Calculated properties

Compound	Symmetry	experiment	Functional	Heat of formation [eV/atom]
K9Na3CdBe5F24	R3	-	r²SCAN+rVV10	-3.21
calcium scandium oxide CaSc4O6	C2/m	-	r²SCAN	-3.39
delafossite cuprous chromite	-	formation enthalpy = -670.8 kJ/mol (delafossite 3R, powder, 298 K, third-law analysis of literature emf data with measured heat capacity)	r²SCAN	-1.76
scandium titanium nitride ScTi2N3	P63/mmc	-	r²SCAN	-1.95